Computed values

Compound & Space group & System & Theory & Cell volume per atom [Å³ per atom] & observed \\
\hline
Sc3Au2Zn2Sn2 & Cm & - & r²SCAN+SOC & 19.6 & - \\
Ca2SiO4 & No. 139 & at 16 GPa & WC & 9.8 & Ca2SiO4 (P21/c) at ambient pressure: volume 12.32 Å³/atom (diffraction) \\
CdSnO3 & No. 148 & R-3 order with 62% unlike pairs & SevenNet-l3i5 (machine-learned potential) & 13.6 & - \\
Hf3Pd4Si4 & No. 71 & - & r²SCAN+SOC & 15.8 & - \\